First-principles data

Within PBEsol, FeAl2B2 [P4/mbm] is found to have a bulk modulus B of 208 GPa.
Within r²SCAN, ThMn2AlGe [I4mm] is found to have a bulk modulus B of 90 GPa.
Cu4Ti3O8 [R-3m] was studied in r²SCAN, where its bulk modulus B equals 145 GPa.
Within r2SCAN+U+rVV10, MoBr2 (molybdenum(II) bromide) [P21/c] is found to have a bulk modulus B of 30 GPa.
Within r2SCAN+rVV10, Sc2CHF [P3m1] is found to have a bulk modulus B of 128 GPa.
CsCeCl3 [Pnma] was studied in r2SCAN+U, where its bulk modulus B equals 21 GPa.
CsFeMoO5 [P21] was studied in r²SCAN, where its bulk modulus B equals 13 GPa.
LaBiFe2O6 [Pmc21] was studied in r²SCAN, where its bulk modulus B equals 177 GPa.
SrBiFe3O7 [P21] was studied in r2SCAN+U, where its bulk modulus B equals 82 GPa.
Lu2CuMnO5 [P-6m2] was studied in r2SCAN+U, where its bulk modulus B equals 157 GPa.
Within r2SCAN+U, CaY2Ti2O7 [Cm] is found to have a bulk modulus B of 157 GPa.
Within r2SCAN+rVV10, ordered AlSb0.5As0.5 [P-4m2] is found to have a bulk modulus B of 66 GPa.
B5C2N5 [P3m1] was studied in r²SCAN, where its bulk modulus B equals 396 GPa.
LiMnSe2 [Pnnm] was studied in r²SCAN, where its bulk modulus B equals 44 GPa.
Within r²SCAN, Cd6GaCr16GeAsS31 [Cm] is found to have a bulk modulus B of 87 GPa.
Tm2Te [P63/mmc] was studied in PBEsol, where its bulk modulus B equals 58 GPa.
Within r2SCAN+U+rVV10, Cu3Fe3Sc5CrO15 [P31m] is found to have a bulk modulus B of 168 GPa.
Within r2SCAN+U, MgW9O24 [R3] is found to have a bulk modulus B of 55 GPa.
FeCoAl4 [P4/mmm] (NM calculation) was studied in r²SCAN, where its bulk modulus B equals 162 GPa.
Within r2SCAN+rVV10, Mg2Si (magnesium silicide) [Fm-3m] is found to have a bulk modulus B of 59 GPa. Experiment gives it a bulk modulus of 55 GPa.
Within r²SCAN, VMo [Imma] is found to have a bulk modulus B of 234 GPa.
Within r2SCAN+rVV10, Ba2Sr2BiSbTe [I212121] is found to have a bulk modulus B of 32 GPa.
AuGaSe2 [C2] was studied in r²SCAN, where its bulk modulus B equals 40 GPa.
Within r²SCAN, ErMn2 [P63/mmc] is found to have a bulk modulus B of 58 GPa.
Fe2Ni4N [Cmmm] was studied in r²SCAN, where its bulk modulus B equals 201 GPa.
Within r²SCAN, hexagonal Laves phase HfFe2 is found to have a bulk modulus B of 150 GPa.
Mn2In2O7 [Fd-3m] was studied in r2SCAN+U, where its bulk modulus B equals 219 GPa. Experiment gives it a bulk modulus of 240 GPa (powder, high-pressure X-ray diffraction).
Cu22BeAl4 [F-43m] was studied in r²SCAN, where its bulk modulus B equals 152 GPa.
AgGaO2 [I-42d] was studied in r²SCAN, where its bulk modulus B equals 114 GPa. Experiment gives AgGaO2 (3-layer polytype, R-3m) a bulk modulus of 169 GPa (powder, synchrotron XRD to 9.7 GPa).
Ba3Ta4O12 [P4/mmm] was studied in r²SCAN, where its bulk modulus B equals 204 GPa.
Within r²SCAN, Co7Ge [Cmce] is found to have a bulk modulus B of 193 GPa.
Within r²SCAN, LiMgTi4V2N8 [C222] is found to have a bulk modulus B of 248 GPa.